Calculated properties

palladium silicide (space group P6_3/mmc), at 1.5 GPa by DFT (PBEsol) → volume per atom 14 Å³/atom [experiment: Pd2Si (P-62m) at ambient pressure: volume = 13.94 Å³/atom (diffraction)]
ordered inverse spinel magnesium orthotitanate, -4.5% biaxial strain in the (001) plane, other dimensions held by DFT (PBE) → hole effective mass (harmonic mean over directions) 1.764 m0
ordered SnS0.5Te0.5 (space group P4/mmm), at 2 GPa by DFT (PBE) (remark: without LO-TO splitting) → highest phonon wavenumber at q = 0 (without LO–TO splitting) 111 cm^-1
MgAgAs-type hafnium nickel tin, -4.5% uniaxial strain along [111] by PET-MAD-S 1.6 (machine-learned potential) → energy relative to the unstrained structure 23.54 meV/atom, uniaxial tensile stress (negative in compression) -9.271 GPa
K2HfF6 (space group C2/c), +1% biaxial strain in the (001) plane by DFT (PBEsol) → unit cell dimension a 6.582 Å, cell length b 11.51 Å, unit-cell parameter c 6.798 Å, ρ 4.779 g/cc, mean nearest-neighbor separation 2.201 Å, shortest Hf–neighbor distance in the first coordination shell 2.031 Å [experiment: K2HfF6 (C2/c): a = 6.592, b = 11.485, c = 6.91 Å (diffraction, on the paper's own axes); unstrained K2HfF6 (C2/c): density = 4.76 g/cm³]
InS, sheet, +0.75% uniaxial strain in its plane, at right angles to a shortest lattice vector by HSE06@PBE → calculated E_g 2.4 eV
La2NiP2Se (space group P-6m2) by DFT-LDA → maximum site-projected spin moment 0.957 μ_B
CrMn2Se3 (space group C2/m) by MACE-MPA-0 (machine-learned potential) (remark: without LO-TO splitting) → highest phonon wavenumber at q = 0 (without LO–TO splitting) 189 cm^-1
ordered Sn0.75Si0.25 (space group P3m1) by RPBE → volume per atom 33 Å³/atom
ordered PbS0.5Se0.5 (space group Pmm2) by SevenNet-0 (machine-learned potential) → formation energy -0.5 eV/atom
Na2FeO3 (space group Cmc2_1), +1% biaxial strain in the (001) plane, other dimensions held by PBE0 → magnetic moment per atom 0.0 μ_B/atom
Li2VScO4 (space group P2/m) by DFT (PBEsol) → calculated E_g 0.0 eV
AgCuSn (space group I4mm), at 16 GPa by PET-OMat-S (machine-learned potential) → volume per atom 16 Å³/atom
Ga3SbS4 (space group I4/mmm), -4.5% biaxial strain in the (001) plane by MACE-MPA-0 (machine-learned potential) → volume per atom 20 Å³/atom
TiMoCoAl (space group Pmmm), -3% biaxial strain in the (010) plane by WC → density of states within about 0.2 eV of the Fermi energy 1.025 states/eV per atom, avg. Fermi velocity v_F 3.022 10⁵ m/s, energy relative to the unstrained structure 26.49 meV/atom, mean biaxial stress (tension positive) -10.41 GPa
HfCr2Pd9 (space group I4/mmm) by DFT (PBE) → unit cell dimension a 3.963 Å, unit-cell parameter c 23.58 Å